Calculated properties

Mn3Co2Ni7 (P2/m) was studied in MEAM (force field), where its wavenumber of the lowest-lying optical phonon at the Brillouin zone centre (negative if imaginary) equals 107.9 cm⁻¹.
Within MS2, SnCdSe2 (P4/mmm) (-1.2% uniaxial strain along [001]) (remark: doubtful) is found to have an average vF of 6.926 10⁵ m/s.
Within r²SCAN+SOC, GaPbTi6 (P-6m2, hexagonal) (P = 8 GPa) (remark: doubtful) is found to have a N(E) within ~0.2 eV of EF of 0.684 states/eV per atom.
CoPd3GeSi3 (Pm) was studied in DFT-PBEsol, where its enthalpy of formation equals -0.54 eV atom⁻¹.
Within PET-OMat-S (machine-learned potential), NiFe (R-3m) is found to have a volume of 11.2 Å³ per atom. Experiment gives NiFe (P4/mmm) a volume of 11.49 Å³/atom (diffraction).
Within Stillinger-Weber (force field), ordered ZnS0.8Se0.2 (R3m, rhombohedral) (under uniaxial strain of +1% in the [1-100] direction, other dimensions fixed) is found to have an E(ε) − E(0) of 0.735 meV atom⁻¹ and a uniaxial stress (+ tensile, − compressive) of 1.172 GPa.
Within DFT-PBEsol, CuMnSb (I-4m2, tetragonal) is found to have a cell length a of 4.240 Å, a lattice parameter c of 5.950 Å, a density ρ of 7.460 g/cm^3, an avg. NN distance rNN of 2.590 Å, a shortest Cu–neighbor distance in the first coordination shell of 2.590 Å and a longest Cu–neighbour distance in the first coordination sphere of 2.590 Å.
HgPbTe2 (R-3m, rhombohedral) was studied in vdW-DF-cx, where its C13 equals 41.68 GPa, its C33 equals 64.29 GPa, its C44 equals 17.54 GPa, its Poisson's ratio from the Hill-averaged bulk and shear moduli equals 0.365, its polycrystalline P-wave velocity equals 2.789 km s⁻¹ and its vt (polycrystal) equals 1.286 km s⁻¹.
Within DFT-PBEsol, GaBNP (Cm) is found to have an enthalpy of formation of -0.18 eV atom⁻¹.
ordered Ba0.5Sr0.5TiO3 (Amm2, orthorhombic) (under biaxial strain of -3% in the (001) plane) was studied in DFT-PBE, where its cell length a equals 3.837 Å, its b lattice parameter equals 7.677 Å, its lattice parameter c equals 9.164 Å, its density ρ equals 5.125 g/cm^3, its avg. NN distance rNN equals 2.024 Å and its shortest Ba–neighbor distance in the first coordination shell equals 2.687 Å.
Within DFT-PBEsol, ordered Ba0.5Sr0.5ZrO3 (Amm2, orthorhombic) (+0.75% [010] uniaxial strain) is found to have a longest Sr–neighbour distance in the first coordination sphere of 3.178 Å and an average Poisson strain of -0.205 %.
ordered Ba0.5Ca0.5MnO3 (P-6m2, hexagonal) was studied in DFT (LDA), where its theoretical band-gap energy equals 0.00 eV.
GeO8SiSnTi (I-4m2, tetragonal) (P = 10 GPa) was studied in DFT-PBEsol (remark: doubtful), where its hole effective mass (harmonic mean over directions) equals 5.289 mₑ.
Sn3C2Ge (P63mc) (+1.5% biaxial strain in the (11-20) plane) was studied in DFT-PBEsol, where its out-of-plane strain normal to (11-20) equals -1.244 %.
Within DFT-PBEsol, AgCu2Sn (Fm-3m, cubic) is found to have an enthalpy of formation of 0.03 eV atom⁻¹.
Within DFT-PBEsol, ordered Ta0.25Nb0.75N (P-6m2, hexagonal) (under biaxial strain of +0.5% in the (10-10) plane) is found to have a volume of 10.5 Å³ per atom.
ordered Mg0.5Zn0.5O (R3m, rhombohedral) (P = 8 GPa) was studied in HSE06@PBE, where its theoretical minimum direct band gap equals 3.651 eV. Measurements on Mg0.5Zn0.5O (alloy, P63mc) find a band gap of 4.5 eV (film).
gray antimony (Sb) (under biaxial strain of +2.4% in the (0001) plane) was studied in DFT-PBEsol, where its wavenumber of the lowest-lying optical phonon at the Brillouin zone centre (negative if imaginary) equals 64.70 cm⁻¹.
ordered Hf0.25Zr0.25Ti0.5O2 (Cm, monoclinic) (under +3.38% shear between [010] and [100]) was studied in DFT-PBE (remark: doubtful), where its me* equals 1.99 mₑ.
Within DFT-PBEsol, In3O6Sc (P-3m1, trigonal) is found to have a theoretical band-gap energy of 1.22 eV.
zincblende lithium iodide was studied in DFT-PBEsol, where its average ε∞ equals 3.290. In experiments on LiI (Fm-3m), the electronic permittivity is 3.8 (tabulated).
Al3IrNiRh (P3m1, trigonal) was studied in DFT-PBEsol, where its enthalpy of formation equals -0.87 eV atom⁻¹.
InGaScAlO6 (Cm) (-0.75% biaxial strain in the (001) plane) was studied in DFT-PBE (remark: doubtful), where its hole effective mass (harmonic mean over directions) equals 4.808 mₑ.
FeAu2Ni (P4/mmm) was studied in PET-OMat-S (machine-learned potential) (remark: not the ground state), where its bulk modulus B0 equals 148 GPa.
Li7TaAs4 (C2/c) was studied in PET-OMat-S+D3(BJ) (machine-learned potential), where its wavenumber of the lowest-lying optical phonon at the Brillouin zone centre (negative if imaginary) equals 61.76 cm⁻¹.
Within PBE0@PBE, ordered Hg0.25Cd0.75S0.75Se0.25 (P3m1, trigonal) is found to have a theoretical band-gap energy of 1.94 eV.
FeMn6Ni7 (P4/mmm, tetragonal) (-4.5% equibiaxial strain in (001), other strain components zero) was studied in DFT-PBE, where its N(E) within ~0.4 eV of EF equals 0.928 states/eV per atom, its spin polarization around the Fermi energy equals -46.71 %, its largest local spin magnetic moment μ_spin equals 3.392 Bohr magnetons and its mean in-plane stress (negative in compression) equals -17.25 GPa.
CCr2 (P-3m1, trigonal) was studied in DFT-PBE, where its wavenumber of the lowest-lying optical phonon at the Brillouin zone centre (negative if imaginary) equals 256.0 cm⁻¹.
Within DFT-r2SCAN, beta-quartz germanium oxide (P6222, hexagonal) is found to have a theoretical band-gap energy of 3.92 eV. In the lab, GeO2 (rutile, P42/mnm) shows a band gap of 4.68 eV (10 K, optical absorption).
Within Stillinger-Weber (force field), a sheet of molybdenum ditelluride (MoTe2) (+0.8% in-plane uniaxial strain perpendicular to the shortest lattice vector) is found to have a wavenumber of the lowest-lying optical phonon at the Brillouin zone centre (negative if imaginary) of 116.8 cm⁻¹.
Pb2ZrTiO6 (Pmm2) was studied in DFT-PBEsol, where its average ε∞ equals 6.537 and its orientationally averaged refractive index in the long-wavelength limit equals 2.557. Experiment gives PbZr0.5Ti0.5O3 (alloy, P4mm) a refractive index of 2.54 (film, ellipsometry at 633 nm). Experiment gives PbZr0.5Ti0.5O3 (perovskite, P4mm) an electronic permittivity of 5.64 (film, spectroscopic ellipsometry).
ordered Zr0.5Ti0.5O2 (P4/mmm, tetragonal) was studied in DFT-PBE, where its cell length a equals 3.522 Å, its lattice parameter c equals 4.987 Å, its density ρ equals 5.451 g/cm^3 and its avg. NN distance rNN equals 2.140 Å. In experiments on Zr0.5Ti0.5O2 (orthorhombic, Pbcn), the density is 5.15 g/cm³ (theoretical density from unit cell).